## scheelite-type yttrium orthovanadate
r²SCAN results
mean atomic volume: 11.8 Å³ per atom
experimental value: YVO4 (I41/amd): volume = 13.28 Å³/atom (diffraction)

## CaNiZnSi2 [I4mm, tetragonal]
r²SCAN results
mean atomic volume: 16.4 Å³ per atom

## NaCuP [P6_3/mmc, hexagonal]
r2SCAN+rVV10 results
mean atomic volume: 18.3 Å³ per atom

## LiNiN [P-6m2, hexagonal]
GGA-PBEsol results
mean atomic volume: 12.4 Å³ per atom

## Na2PdTeSe [Cmc2_1, orthorhombic]
r²SCAN results
mean atomic volume: 24.8 Å³ per atom

## La2IrAs [R-3m, rhombohedral]
r2SCAN+rVV10 results
mean atomic volume: 27.4 Å³ per atom

## Ca2ZnWO6 [P21/c]
r²SCAN results
mean atomic volume: 11.7 Å³ per atom

## AuPb [P63/mmc]
r²SCAN results
mean atomic volume: 25.5 Å³ per atom

## Mg2AuAl3 [Cmcm], no spin
r²SCAN results
mean atomic volume: 19.2 Å³ per atom

## Ba3Lu2O5Te [P4/mmm, tetragonal]
r²SCAN results
mean atomic volume: 20.4 Å³ per atom

## PTO [Cmcm, orthorhombic]
r2SCAN+rVV10 results
mean atomic volume: 12.2 Å³ per atom
experimental value: PbTiO3 (P4mm): volume = 12.68 Å³/atom (298 K, diffraction)

## calcium orthogermanate [Pnma, orthorhombic]
HSE results
mean atomic volume: 14.5 Å³ per atom
experimental value: volume = 14.46 Å³/atom (295 K, diffraction)

## MoGeSi [P4/nmm]
r²SCAN results
mean atomic volume: 15.0 Å³ per atom

## Nd2Ti2O5Se2 [I4/mmm, tetragonal]
HSE results
mean atomic volume: 16.4 Å³ per atom

## thorium oxytelluride [P4/nmm, tetragonal]
r2SCAN+rVV10 results
mean atomic volume: 21.7 Å³ per atom
experimental value: volume = 21.47 Å³/atom (diffraction)

## KNaCd2P2 [Pmma, orthorhombic]
r2SCAN+rVV10 results
mean atomic volume: 24.9 Å³ per atom

## NaAgPdCl6 [P312]
r²SCAN results
mean atomic volume: 22.4 Å³ per atom

## phenacite (beryllium silicate)
r²SCAN results
mean atomic volume: 8.8 Å³ per atom
experimental value: volume = 8.82 Å³/atom (diffraction)

## LiMgBr3 [R-3, rhombohedral]
r2SCAN+rVV10 results
mean atomic volume: 24.0 Å³ per atom

## PaCO [C2/m]
r²SCAN results
mean atomic volume: 13.3 Å³ per atom

## MgAgAs [F-43m, cubic]
r²SCAN results
mean atomic volume: 20.7 Å³ per atom
experimental value: volume = 20.25 Å³/atom (diffraction)

## YSiB3O8 [P212121]
LDA results
mean atomic volume: 9.2 Å³ per atom

## Na4Bi2Te [C2/m, monoclinic]
r2SCAN+rVV10 results
mean atomic volume: 29.7 Å³ per atom

## Na2Nb4O11 [Cmm2, orthorhombic]
r²SCAN results
mean atomic volume: 13.1 Å³ per atom
experimental value: Na2Nb4O11 (C2/c): volume = 12.01 Å³/atom (diffraction)